Simulation summary

## tetragonal As1 Sb1 Sc1 (P4/nmm, tetragonal)
PBEsol results
lowest optical phonon frequency at Γ (imaginary shown as negative): -29.02 cm⁻¹

## NiAs-type IrSn (P6<sub>3</sub>/mmc, hexagonal)
PBEsol results
B<sub>0</sub>: 174 GPa

## trigonal Ba2 Ca1 Se3 (P-3m1, trigonal), same cell size and shape as Ba<sub>2</sub>CaS<sub>3</sub>
HSE06 results
computed electronic band gap: 2.50 eV

## Ruddlesden–Popper Sr<sub>3</sub>V<sub>2</sub>O<sub>7</sub>
PBEsol results
remark: doubtful
volume per atom: 12.1 Å³ per atom

## tetragonal Hf2 La1 Na1 O6 (P4/mmm, tetragonal)
HSE06@PBE results
computed lowest direct bandgap: 5.599 eV

## orthorhombic O4 Pt1 Sn1 (Cmmm, orthorhombic), +0.75% equibiaxial strain in (100)
HSE06 results
computed lowest direct bandgap: 1.441 eV
strain energy: 2.443 meV per atom
mean in-plane stress (negative in compression): 4.495 GPa

## CsCl-type AgLa (Pm-3m, cubic)
PBEsol results
volume per atom: 26.4 Å³ per atom
lab value: volume 26.58 Å³/atom (diffraction)

## rhombohedral Mg1 Se6 Zn5 (R3, rhombohedral)
r²SCAN results
hole eff. mass (directional harmonic avg.): 0.392 m₀

## tetragonal Cu8 Sc1 Si8 U3 (I4mm, tetragonal), +4.5% equibiaxial strain in (001)
BEEF-vdW results
total magnetic moment per atom: 0.34 μB/atom

## Bi3O4Br (P4/mmm)
LAK results
hole eff. mass (directional harmonic avg.): 3.114 m₀

## LaZr2Pd2 (I4/mmm)
PET-OMat-S (machine-learned potential) results
ΔE<sub>f</sub>: -0.48 eV atom⁻¹

## hexagonal Pt1 Sc6 Te2 (P-62m, hexagonal)
HISS+SOC results
computed electronic band gap: 0.00 eV

## cubic Co4 Hf1 In4 Pt4 Zr3 (P-43m, cubic), ferromagnetic alignment
PBEsol results
near-Fermi-level density of states (DOS, window half-width ≈ 0.4 eV): 0.686 states/eV per atom
spin polarization near the Fermi level: -19.43 %
highest spin magnetic moment among all atomic sites: 1.180 Bohr magnetons

## orthorhombic P1 Rh3 Sr4 (Pmm2, orthorhombic)
PBEsol results
B<sub>0</sub>: 48 GPa

## rhombohedral Al1 As1 Se1 Zn1 (R3m, rhombohedral)
PBEsol results
ΔE<sub>f</sub>: -0.55 eV atom⁻¹

## rhombohedral As1 Bi1 Hf2 (R-3m, rhombohedral)
WC results
computed electronic band gap: 0.00 eV

## triclinic C<sub>20</sub>H<sub>17</sub>N<sub>3</sub>O<sub>3</sub> (P1, triclinic), at a pressure of 1.5 GPa
MACE-MPA-0+D3(BJ) (machine-learned potential) results
volume per atom: 9.3 Å³ per atom
lab value: C20H17N3O3 (P1) at ambient pressure: volume 10.45 Å³/atom (293 K, diffraction)

## trigonal Cd1 Hf1 N2 (P3m1, trigonal)
B3PW91 results
volume per atom: 13.6 Å³ per atom

## rhombohedral Cl6 K2 Na1 Y1 (R-3, rhombohedral), +3% equibiaxial strain in (0001)
PBEsol results
median optical transition energy: 9.140 eV
strain energy: 4.404 meV per atom
mean in-plane stress (negative in compression): 1.053 GPa

## cubic Pb1 Pt1 Sr1 (P2<sub>1</sub>3, cubic)
PET-OMat-S (machine-learned potential) results
remark: without LO-TO splitting
highest phonon wavenumber at q = 0 (without LO–TO splitting): 126 cm⁻¹

## In2TiF6 (P-3m1), +0.8% uniaxial strain along [1-100]
PBEsol results
strain energy: -0.030 meV per atom
tension-positive uniaxial stress: -0.062 GPa

## cubic Ir1 Li2 Mg1 (F-43m, cubic)
r²SCAN results
remark: doubtful
mean Fermi speed: 6.501 10⁵ m/s

## tetragonal Ba2 Cu2 F2 S1 Te1 (P4mm, tetragonal)
HSE06 results
computed electronic band gap: 2.38 eV

## tetragonal As2 Ga1 In4 Sb3 (I-4m2, tetragonal), +3% uniaxial deformation along [100], cell otherwise fixed
vdW-DF2 results
strain energy: 4.995 meV per atom
tension-positive uniaxial stress: 1.541 GPa